Calculated properties

## Os$_2$Rh [Cmcm, No. 63]
DFT-r2SCAN results
V/N: 13.9 A^3/atom

## AgAu2Br3 [Cmme]
vdW-DF-cx results
V/N: 26.5 A^3/atom

## Li$_3$WAl$_4$ [Im$\bar{3}$m, No. 229]
DFT-r2SCAN results
V/N: 14.6 A^3/atom

## K$_2$Ga$_2$As$_2$O$_7$ [P$\bar{3}$m1, No. 164]
r²SCAN+rVV10 results
V/N: 16.9 A^3/atom

## cesium tantalate [Fd$\bar{3}$m, No. 227]
DFT-r2SCAN results
V/N: 16.0 A^3/atom

## KLiSi$_2$O$_5$ [P2$_1$, No. 4]
DFT-r2SCAN results
V/N: 13.1 A^3/atom
experiment: volume = 12.99 Å³/atom (150 K, diffraction)

## calcium zirconium borate [R$\bar{3}$, No. 148]
r²SCAN+rVV10 results
V/N: 11.2 A^3/atom

## ZrSeS [P$\bar{3}$m1, No. 164]
r²SCAN+rVV10 results
V/N: 24.2 A^3/atom

## CaPd$_2$Au [P4/mmm, No. 123]
DFT-r2SCAN results
V/N: 17.6 A^3/atom

## thorium germanate [I4$_1$/amd, No. 141]
DFT-r2SCAN results
V/N: 14.4 A^3/atom
experiment: volume = 14.24 Å³/atom (diffraction)

## Sc$_3$Mg$_2$In [P$\bar{3}$m1, No. 164]
DFT-r2SCAN results
V/N: 22.6 A^3/atom

## strontium hydride chloride [P4/nmm, No. 129]
DFT-r2SCAN results
V/N: 19.6 A^3/atom
experiment: volume = 19.55 Å³/atom (diffraction)

## NbZn$_2$Ga [I4/mmm, No. 139]
DFT-r2SCAN results
V/N: 15.6 A^3/atom

## ZrAl3-type Pd$_3$In [I4/mmm, No. 139]
BEEF-vdW results
V/N: 16.9 A^3/atom

## Zr5Sn3 [P63/mcm]
DFT-r2SCAN results
V/N: 22.8 A^3/atom

## PaZrPt$_4$ [I4mm, No. 107]
DFT-r2SCAN results
V/N: 18.7 A^3/atom

## MgGe$_2$O$_4$ [P2/m, No. 10]
DFT-r2SCAN results
V/N: 12.9 A^3/atom

## Ba$_3$ZnO$_4$ [R3m, No. 160]
DFT-r2SCAN results
V/N: 20.1 A^3/atom

## CsCu$_2$Ti$_2$Te$_8$ [Cm, No. 8]
r²SCAN+rVV10 results
V/N: 30.6 A^3/atom

## alpha-boron oxide [P3$_1$21, No. 152]
r²SCAN+rVV10 results
V/N: 8.9 A^3/atom
experiment: volume = 9.05 Å³/atom (diffraction)

## BaPd$_2$P$_2$ [I4/mmm, No. 139]
r²SCAN+rVV10 results
V/N: 18.7 A^3/atom

## Al$_2$Si$_5$P$_3$ [I$\bar{4}$m2, No. 119]
DFT-r2SCAN results
V/N: 19.9 A^3/atom

## Bi$_4$O$_7$ [P2$_1$2$_1$2$_1$, No. 19], spin-paired calculation
r²SCAN+rVV10 results
V/N: 15.2 A^3/atom
experiment: Bi4O7 (P-1): volume = 15.47 Å³/atom (diffraction)

## Ti$_4$MoC$_5$ [R$\bar{3}$m, No. 166]
DFT-r2SCAN results
V/N: 10.2 A^3/atom

## KBiF4 [R-3m]
DFT-r2SCAN results
V/N: 17.1 A^3/atom

## MgTiB$_4$ [P6/mmm, No. 191]
DFT-r2SCAN results
V/N: 9.1 A^3/atom

## Ca$_2$PdH$_4$ [I4/mmm, No. 139]
DFT-PBEsol results
V/N: 12.0 A^3/atom

## trisodium phosphate [I$\bar{4}$2m, No. 121], spin-paired calculation
DFT-r2SCAN results
V/N: 12.7 A^3/atom

## Sc$_2$PbTe [P$\bar{6}$m2, No. 187]
r²SCAN+rVV10 results
V/N: 26.3 A^3/atom

## lanthanum trihydride [Fm$\bar{3}$m, No. 225]
r²SCAN+rVV10 results
V/N: 10.7 A^3/atom

## KIO3 [R3]
DFT-r2SCAN results
V/N: 17.8 A^3/atom
experiment: KIO3 (P1): volume = 17.78 Å³/atom (diffraction)

## LiRaCl$_3$ [Pm$\bar{3}$m, No. 221]
DFT-r2SCAN results
V/N: 23.9 A^3/atom